First-principles data

formula; symmetry; system; method; theoretical E_g [eV]; experiment
Hf4Ni3Au; #6; -; HISS; 0.00; -
C2As2F12N2Te4; #14; at 2 GPa; r2SCAN+rVV10; 1.70; -
chalcopyrite magnesium silicon phosphide; -; uniaxial strain ∥ [110]: -3%; QSGW; 2.37; unstrained MgSiP2 (chalcopyrite, I-42d): band gap 2.34 eV (UV-vis-NIR transmittance)
Sb8Se9; #166; biaxially strained by +2% in the (0001) plane, cell otherwise fixed; r2SCAN+D3(BJ); 0.00; -